CsInI4 (P21/c): theory against experiment

Volume. Calculations give 46.65 Å³/atom with HSEsol and 45.83 Å³/atom with r2SCAN+rVV10. Measurements give 47.41 Å³/atom (diffraction).